DFT results

Formula & Symmetry & Case & Theory & Remark & Result & measured \\
\hline
MoRh & R-3m & -1% biaxial strain in the (0001) plane & PBEsol & - & strain along the (0001) plane normal 0.581 % & - \\
LaPd2Ge3 & #191 & - & PBEsol & - & calculated bandgap 0.0 eV & - \\
Pb3Nb2SnO9 & #8 & - & SCAN & doubtful: it includes the strain energy of another functional's geometry & E_f -2.0 eV/atom & - \\
ZrLiSiAs & #129 & - & LDA & - & electronic density of states near the Fermi level (within about 0.2 eV) 0.199 states/eV per atom & - \\
Mn2PdZn & #123 & +2.4% biaxial strain parallel to (001) & PBEsol & not the ground state & net spin moment 2.0 μB per atom & - \\
Cd5BeS3Se3 & #156 & - & PBEsol & - & min. optical phonon freq. at Γ (imag. as negative) 23.39 cm-1 & - \\
BiGaO3 & #161 & -2.25% biaxial strain parallel to (0001) & WC & - & electron band mass 0.55 mₑ & - \\
Cu3Au-type Pt3Sn & - & at 6 GPa & r2SCAN & - & cell volume per atom 16 A^3/atom & Pt3Sn (Pm-3m) at ambient pressure: volume = 16.00 Å³/atom (diffraction) \\
L12 Pt3Fe & Pm-3m & - & PBEsol & not the ground state & max. atomic spin moment ms 3.185 μ_B & ordered moment = 3.3 μB (for Fe) \\
Zn3S2Se & #157 & - & PBEsol & - & D_calc 4.633 g/cm^3; mean nearest-neighbour (NN) spacing 2.337 Å; lattice parameter a 6.665 Å; lattice constant c 6.320 Å; average nearest-neighbor distance at the 4-coordinate Zn site 2.362 Å & - \\
Sn3Si7 & #160 & +1.5% biaxial strain parallel to (0001) & LDA & - & calculated bandgap 0.0 eV & - \\
PtPdGe2 & #31 & +1% [100] uniaxial strain & PBE & - & cell volume per atom 17 A^3/atom & - \\
YSc2AlN4 & #119 & - & PBEsol & - & D_calc 4.737 g/cm^3; mean nearest-neighbour (NN) spacing 2.175 Å; lattice parameter a 4.542 Å; lattice constant c 8.898 Å; average nearest-neighbor distance at the 6-coordinate Al site 2.226 Å & - \\
TiWMoAl & #216 & - & EAM (force field) & - & bulk modulus 161 GPa & - \\
Ga2AlAs3 & P3m1 & +3% biaxial strain in the (0001) plane & PBEsol+D3(BJ) & without LO-TO splitting & maximum zone-center phonon frequency (no LO-TO splitting) 366 cm-1 & - \\
AlGaMgO4 & #160 & at 3 GPa & PBEsol & - & ΔV/V0 -1.586 % & - \\
In4Ga2P3As3 & Cm & - & rSCAN & doubtful: it includes the strain energy of another functional's geometry & E_f -0.4 eV/atom & - \\
W4Se5Te3 & #156 & - & SevenNet-0+D3(BJ) (machine-learned potential) & - & E_f -0.4 eV/atom & - \\
Zn2PbSn & Pm & - & MACE-MPA-0 (machine-learned potential) & doubtful & cell volume per atom 23 A^3/atom & - \\
RbBi2 & #227 & - & r2SCAN & - & calculated bandgap 0.0 eV & band gap = 0 eV (a metal, no gap) \\
KLaTi2O6 & #121 & +0.8% biaxial strain parallel to (001) & PBE & - & strain along the (001) plane normal -0.597 % & - \\
SnSi3O8 & P3 & - & PBEsol & - & E_f -2.4 eV/atom & - \\
lithium bismuthate (LiBiO3) & #148 & - & mBJ & doubtful & mh* (harmonic average over directions) 3.032 mₑ & - \\
HfTi3N4 & #166 & +2% [0001] uniaxial strain & r2SCAN & - & mean ε_trans -0.517 % & - \\
WMo & #25 & -2.4% [010] uniaxial strain & PBEsol & doubtful & strain energy per atom 9.467 meV/atom & - \\
Ba2TaSnO6 & P4/mmm & - & PBE & - & cell volume per atom 15 A^3/atom & - \\
BaSrTiSnO6 & #129 & - & PBE & doubtful: the cells may differ in a second way, such as a distortion that only some of them made, so their differences needn't come from the stated change & total energy with respect to the I-4-ordered phase -4.996 meV/atom & - \\
MgZnO2 & #6 & +1% biaxial strain parallel to (010) & PET-OMat-S (machine-learned potential) & - & strain energy per atom 1.363 meV/atom; mean in-plane stress (negative in compression) 1.833 GPa & - \\
Y2AlAs3 & #187 & - & PBEsol & - & electronic density of states near the Fermi level (within about 0.2 eV) 0.205 states/eV per atom & - \\
Na6SbPTe8 & #38 & - & PET-OMat-S (machine-learned potential) & without LO-TO splitting & maximum zone-center phonon frequency (no LO-TO splitting) 324 cm-1 & - \\
BaAl2ZrO6 & #123 & - & MACE-MPA-0 (machine-learned potential) & - & bulk modulus 175 GPa & - \\
La2ScO2 & #139 & - & SevenNet-l3i5 (machine-learned potential) & - & E_f -2.1 eV/atom & - \\